Calculated properties

With PET-MAD-S 1.6 (machine-learned potential), we obtain for rhombohedral ordered AlP0.75As0.25 [R3m] a formation energy from the elements of -0.7 eV/atom.
Measurements on SiO2 (P41212) find a volume of 14.35 Å³/atom (diffraction). With PBEsol+D3(BJ), we obtain for alpha-cristobalite SiO2 [P41212] an average volume per atom of 14 A^3/atom.